First-principles data

crystal  space group  method  polycrystalline longitudinal elastic wave velocity v_l [km s⁻¹]  transverse sound velocity v_t of the polycrystalline aggregate [km s⁻¹]  Debye temperature from elastic constants [K]  experimental value
BAlIn2N3P  Amm2, #38  DFT (PBEsol)  6.773  3.726  522.6  -
rock-salt NaBr  Fm-3m  DFT (LDA)  3.605  2.010  230.2  longitudinal speed of sound 3.355 km/s (rock salt, 295 K, Hill average of single-crystal elastic constants, ultrasonic pulse), transverse speed of sound 1.89 km/s (at 298 K), Debye temperature 224 K (NaCl structure, 298 K, from elastic constants)
Ta5NbCd3Ag  Amm2, #38  DFT (PBEsol)  4.142  2.225  280.9  -
La2CuOsSi6  Amm2, #38  DFT (PBEsol)  5.445  3.015  384.7  -